Task: estimate the PET-MAD-S 1.6 (machine-learned potential) result for TiZrGe2 (space group R-3m) (+1.6% uniaxial strain along [0001]).
Answer: mean atomic volume 18.8 Å³/atom

Task: estimate the GGA-PBEsol result for Pt2Mn3Mo3 (space group P-6m2) (+1.6% uniaxial strain along [1-100]).
Answer: unit-cell edge length a 5.495 Å, cell parameter along the c axis 4.208 Å, ρ_calc 12.86 g/cm3, ⟨d_NN⟩ 2.564 Å, minimum first-shell distance around Mo 2.560 Å and longest Mo bond length in the first coordination shell 2.909 Å

Task: estimate the PBE+D3(BJ) result for 4H-ZnS (-0.75% biaxial strain in the (0001) plane).
Answer: wavenumber of the lowest-lying optical phonon at the Brillouin zone centre (negative if imaginary) 57.38 cm^-1

Q: What does PBE+U give for W2CuGdO8 (space group P-1)?
A: The net magnetic moment μ is 0.58 μB per atom.

Task: estimate the PBEsol+U result for Sn2LaKO6 (space group P4/mmm).
Answer: calculated E_g^dir 2.048 eV

Q: What does GGA-PBEsol give for VGaCu2Se4 (space group I-4)?
A: The net magnetic moment μ is 0.25 μB per atom.

Task: estimate the GGA-PBE result for Cr4CN3 (space group Cmmm).
Answer: net magnetic moment μ 0.82 μB per atom

Task: estimate the GLLB-SC result for Mo4SSe7 (space group Cm) (+0.8% biaxial strain in the (100) plane).
Answer: calculated E_g^dir 1.518 eV

Measurements on ZnTe (F-43m) find a highest zone-centre phonon of 176.8 cm⁻¹ (inelastic neutron scattering at room temperature).
Q: What does PET-OMat-S (machine-learned potential) give for rock-salt ZnTe (space group Fm-3m) (remark: without LO-TO splitting)?
A: The highest phonon wavenumber at q = 0 (without LO–TO splitting) is 42 cm^-1.

Task: estimate the optB88-vdW result for MoSTe (space group R3m).
Answer: mean atomic volume 22.0 Å³/atom

Task: estimate the GGA-PBEsol result for Mn2SbAs (space group P-6m2).
Answer: E_form -0.06 eV/atom

Task: estimate the LDA result for a sheet of PbGeSe2Te (on the lattice of PbSnSe2Te) (remark: doubtful: the average over energy may be far from the value at the Fermi level itself, and can even change the other way).
Answer: average DOS within approximately ±0.2 eV of the Fermi level 0.675 states/eV per atom

Task: estimate the GGA-PBEsol result for FeCoN2 (space group P-4m2) (+2.4% biaxial strain in the (001) plane).
Answer: average DOS within approximately ±0.2 eV of the Fermi level 0.676 states/eV per atom, ⟨v_F⟩ 3.336 10⁵ m/s, E_strained − E_unstrained 9.350 meV atom⁻¹ and mean in-plane stress (negative in compression) 6.554 GPa

Task: estimate the LDA result for Nb4VSe8 (space group P63/mmc) (at 8 GPa).
Answer: calculated energy gap 0.00 eV

Task: estimate the rev-vdW-DF2 result for C (space group Fmmm) (+1% uniaxial strain along [100]).
Answer: wavenumber of the lowest-lying optical phonon at the Brillouin zone centre (negative if imaginary) 855.6 cm^-1

Task: estimate the PET-OMat-S+D3(BJ) (machine-learned potential) result for Ga2PAs (space group P3m1) (on the lattice of In2PAs).
Answer: bulk modulus K 19 GPa

Q: What does GGA-PBE give for PbSn2Si (space group R3m) (on the lattice of Sn2GeSi) (remark: doubtful)?
A: The average DOS within approximately ±0.2 eV of the Fermi level is 0.090 states/eV per atom.

In experiments on MgO (Fm-3m), the band gap is 7.77 eV.
Task: estimate the GGA-PBEsol result for SOD-MgO.
Answer: calculated E_g^dir 2.796 eV

Task: estimate the PET-OMat-S (machine-learned potential) result for HgPNI2 (space group Amm2) (remark: doubtful: it includes the strain energy of another functional's geometry).
Answer: E_form 0.12 eV/atom

Q: What does SevenNet-l3i5 (machine-learned potential) give for Cd3BN3 (space group P4/mmm) (-1% uniaxial strain along [100])?
A: The mean atomic volume is 14.0 Å³/atom.

Q: What does optB88-vdW give for GaInSe2 (space group P-3m1) (remark: doubtful: the result may have an error that comes from the set-up or the analysis)?
A: The wavenumber of the lowest-lying optical phonon at the Brillouin zone centre (negative if imaginary) is -56.56 cm^-1.

Task: estimate the GGA-PBEsol result for Sb2Ga3P5 (space group R3m).
Answer: ρ_calc 4.371 g/cm3, ⟨d_NN⟩ 2.431 Å, unit-cell edge length a 3.827 Å, cell parameter along the c axis 54.60 Å and mean bond length between the Sb site and its 4 nearest neighbours 2.706 Å

Q: What does GFN1-xTB (tight binding) give for MoWSe4 (space group P-3m1) (remark: doubtful: it relaxed to a cell whose proportions differ from the given one's by over 8%)?
A: The mean atomic volume is 19.3 Å³/atom.

Task: estimate the GGA-PBEsol result for Hg8S5Se3 (space group P3m1) (+1.6% uniaxial strain along [0001]).
Answer: unit-cell edge length a 4.207 Å, cell parameter along the c axis 28.14 Å, ρ_calc 7.709 g/cm3, ⟨d_NN⟩ 2.573 Å, minimum first-shell distance around Hg 2.542 Å and longest Hg bond length in the first coordination shell 2.670 Å